orthorhombic SnGeTi2O8 (Pmmm), uniaxially strained by +0.8% along [001] by PBE (remark: doubtful: it includes the strain energy of another functional's geometry) -> total energy per atom referenced to zero strain -2.343 meV/atom
rhombohedral AlLaO3 (R-3c) by PBE -> volume per atom 11.2 Å^3/atom; vs measured: volume 11.05 Å³/atom (diffraction)
cubic Ni2AuSn (F-43m) by PBE -> volume per atom 15.3 Å^3/atom
trigonal TaNb2C3 (P-3m1), (0001) in-plane biaxial strain of -0.8% by PBE -> volume per atom 11.1 Å^3/atom
orthorhombic GeS2 (Fdd2) by PET-OMAD-S (machine-learned potential) (remark: doubtful: it includes the strain energy of another functional's geometry) -> relative energy vs. the P42/nmc polymorph -34.87 meV/atom
orthorhombic HfTa2NbC4 (Cmmm), uniaxially strained by +3% along [100] by PBE -> lattice constant a 6.581 Å, lattice constant b 8.995 Å, cell length c 3.160 Å, D_calc 12.10 g/cm^3, mean nearest-neighbour (NN) spacing 2.245 Å, shortest Hf–neighbor distance in the first coordination shell 2.264 Å
cubic NaI (sodium iodide) (Fm-3m), under biaxial strain of +1% in the (111) plane, other dimensions fixed by PBEsol -> hole eff. mass (directional harmonic avg.) 0.755 mₑ, total energy per atom referenced to zero strain 0.737 meV/atom, mean in-plane normal stress in the tension-positive convention 0.367 GPa
orthorhombic K2SnO3 (potassium metastannate) (Pnma), (100) in-plane biaxial strain of +3% by PBEsol -> first-shell K bond distance (max.) 3.142 Å, strain perpendicular to the (100) plane -0.966 %